{"compound": "Al1 Ga2 Ni3", "space_group": "P-3m1, trigonal", "method": "GGA-PBEsol", "ΔHf [eV per atom]": -0.50}
{"compound": "Ca1 Co1 Cu2", "space_group": "R3m, rhombohedral", "method": "HSE", "ΔHf [eV per atom]": 0.00}
{"compound": "Au1 Ga2 In1", "space_group": "P4/mmm, tetragonal", "method": "PET-OMat-S (machine-learned potential)", "ΔHf [eV per atom]": -0.06}
{"compound": "Al1 Se1", "space_group": "P6_3/mmc, hexagonal", "method": "PET-OMAD-S (machine-learned potential)", "remark": "doubtful: it includes the strain energy of another functional's geometry", "ΔHf [eV per atom]": -0.34}
{"compound": "LaPt4Ag", "space_group": "F-43m", "method": "r²SCAN", "ΔHf [eV per atom]": -0.79}
{"compound": "Pd2 Sc3 Zn1", "space_group": "P4/mmm, tetragonal", "method": "rev-vdW-DF2", "remark": "doubtful: it includes the strain energy of another functional's geometry", "ΔHf [eV per atom]": -0.77}
{"compound": "Br4 Cl3 I1", "space_group": "Imm2, orthorhombic", "method": "rVV10", "ΔHf [eV per atom]": -0.40}
{"compound": "Li2 S1 Se2 Si1", "space_group": "Imm2, orthorhombic", "method": "HSE", "ΔHf [eV per atom]": -0.98}
{"compound": "Hf3 Pb4 Y4 Zr1", "space_group": "C2/m, monoclinic", "method": "r²SCAN", "ΔHf [eV per atom]": -0.46}
{"compound": "stannite Cu2CdGeS4", "method": "GGA-PBEsol", "ΔHf [eV per atom]": -0.45}
{"compound": "Cu1 Ga1 La2 Sb1", "space_group": "P4/mmm, tetragonal", "method": "HSE", "remark": "doubtful: it includes the strain energy of another functional's geometry", "ΔHf [eV per atom]": -0.54}
{"compound": "Cd3 Mg1 S1 Te3", "space_group": "Amm2, orthorhombic", "method": "WC", "remark": "doubtful: it includes the strain energy of another functional's geometry", "ΔHf [eV per atom]": -0.52}
{"compound": "CuAgCdSnSe4", "space_group": "I-4", "method": "GGA-PBEsol", "ΔHf [eV per atom]": -0.32}
{"compound": "Hf1 O4 Si1", "space_group": "P6_3mc, hexagonal", "method": "optPBE-vdW", "ΔHf [eV per atom]": -3.19, "measured": "Hf1 O4 Si1 (I41/amd): formation enthalpy -2050 kJ/mol, or -3.542 eV/atom (powder, 298 K, drop solution calorimetry)"}
{"compound": "As1 Hg1 Sb1 Sn1", "space_group": "I2_12_12_1, orthorhombic", "method": "AM05", "remark": "doubtful: it includes the strain energy of another functional's geometry", "ΔHf [eV per atom]": 0.02}
{"compound": "Ga1 Hf2 N1", "space_group": "R-3m, rhombohedral", "method": "HSE", "ΔHf [eV per atom]": -1.12}
{"compound": "Ge2 Ni1 Y1", "space_group": "R-3m, rhombohedral", "method": "r²SCAN", "ΔHf [eV per atom]": -0.69}
{"compound": "Au1 Na3 S2", "space_group": "R-3c, rhombohedral", "method": "r²SCAN", "ΔHf [eV per atom]": -1.07}
{"compound": "Ge1 Mg2 O4 Zn1", "space_group": "Pmm2, orthorhombic", "method": "rVV10", "ΔHf [eV per atom]": -1.97}
{"compound": "Hf2VMo2", "space_group": "R-3m", "method": "GGA-PBEsol", "ΔHf [eV per atom]": 0.06}
{"compound": "Al6N2PAs3", "space_group": "P3m1", "method": "r²SCAN", "ΔHf [eV per atom]": -0.59}
{"compound": "Cd1 Mg1 Pb1 Se4 Zn1", "space_group": "I-4, tetragonal", "method": "PET-OMAD-S+D3(BJ) (machine-learned potential)", "ΔHf [eV per atom]": -0.58}
{"compound": "Au3 F2 H4 K3", "space_group": "Cm, monoclinic", "method": "r²SCAN", "ΔHf [eV per atom]": -0.88}
{"compound": "Mo2 Pd3 Pt1", "space_group": "Pmm2, orthorhombic", "method": "GGA-PBEsol", "ΔHf [eV per atom]": -0.22}